DFT results

Calculations on As1 Cl1 Cu1 Ga1 [I212121] with PET-OMat-S (machine-learned potential) yield an enthalpy of formation of -0.32 eV/atom. Calculations on Co2FeAl [Fm-3m] with PBE yield an enthalpy of formation of -0.36 eV/atom. Measurements on Co2FeAl (alloy, Pm-3m) find a formation enthalpy of -90 kJ/mol (298 K, high-temperature direct synthesis calorimetry). With PBEsol+D3(BJ), we obtain for ordered In0.5Ga0.5S [R3m] an enthalpy of formation of -0.69 eV/atom. Calculations on O6 Si2 Sn1 [C222] with RPBE (remark: doubtful: it includes the strain energy of another functional's geometry) yield an enthalpy of formation of -1.90 eV/atom.